Simulation summary

Formula; Symmetry; System; Theory; Result; measured
Bi3CrGeVO12; P2_1/m; -; DFT (r2SCAN); bulk modulus K 38 GPa; -
intermetallic ScNbRu2; F-43m; (310) slab; DFT (r2SCAN); work function 3.25 eV; -
silicon dioxide; I-43m; -; DFT (r2SCAN); bulk modulus K 20 GPa; SiO2 (rutile-type (stishovite), P42/mnm): bulk modulus 302 GPa (ultrasonic interferometry)
lanthanum molybdenum oxide LaMoO5; P-1; -; r2SCAN+U; "ρ 5.35 g/cm³; E_hull (compound itself excluded from the hull) 45 meV/atom"; -